Simulation summary

compound  space group  functional  remark  K_0 [GPa]  lab value
ordered Mg0.5Hg0.5Si0.5Ge0.5P2  #82  PBEsol  -  76  -
SrCuBr4  #140  PBEsol  doubtful  33  -
AlInSSe2  #9  BEEF-vdW  -  22  -
ScSbSe  #129  SevenNet-0 (machine-learned potential)  -  58  -
Ca3Zn3Bi2SbH3  #146  PBEsol  -  48  -
MgAg2GeS4  #111  r²SCAN  -  61  -
post-perovskite CaSnO3  -  r²SCAN  -  150  CaSnO3 (Pnma): bulk modulus = 167.2 GPa (powder, ultrasonic interferometry)
ordered ZnS0.8Se0.2  #82  PBEsol  -  76  -
AuGaTe2  P1  PBEsol  -  24  -
HfZn2Si  #123  PET-OMat-S (machine-learned potential)  -  100  -
Hg3CdS2Se2  Cmm2  PBEsol  -  56  -
ordered In0.2Ga0.6Al0.2Sb  #160  GAM  -  38  -
AlRh2NiC  #123  HISS  -  257  -
NaLiCa2SbP  Pm  PET-MAD-S 1.6 (machine-learned potential)  -  35  -
LuTaO4  #119  LDA  doubtful: the cell is unstable against strain in DFT  186  -
CaLaZnTaO6  #8  HISS+SOC  -  164  -